compound	space group	system	functional	mean atomic volume [Å³ per atom]	lab value
tetragonal Sn2CsBr5	I4/mcm, tetragonal	-	PBEsol	33.1	volume = 34.36 Å³/atom (diffraction)
tetragonal CuBaTe2	P4/nmm, tetragonal	under biaxial strain of -0.5% in the (001) plane	PBEsol	29.2	-
hexagonal ZnZr6Sb2	P-62m, hexagonal	under 1 GPa pressure	PBEsol	21.1	-
tetragonal W5Ta4	I4/mmm, tetragonal	-	MACE-MPA-0 (machine-learned potential)	16.9	-